Crystal  Symmetry  System  Method  Computed E_g (direct) [eV]  expt.
AlAg2InO4  P-3m1  -  rMS-RPBEl  1.629  -
c-boron phosphide  -  -  evGW0@PBEsol  4.459  BP (F-43m): smallest direct gap = 4.25 eV (film, photo- and electroreflectance)
CsK2AsO4  I-42m  at 5 GPa  HISS+SOC  6.709  -
W3Te5S  Cm  -  r²SCAN  1.139  -